Q: What does HSE12s give for Au1 Ba1 La1 O4 in I4mm, tetragonal (remark: doubtful)?
A: The computed smallest direct gap is 0.815 eV.

Q: What does HISS+SOC give for tantalum tetratelluride in P4/mcc, tetragonal?
A: The volume is 29.3 Å³ per atom.
As measured, TaTe4 (P4cc) has a volume of 28.89 Å³/atom (diffraction).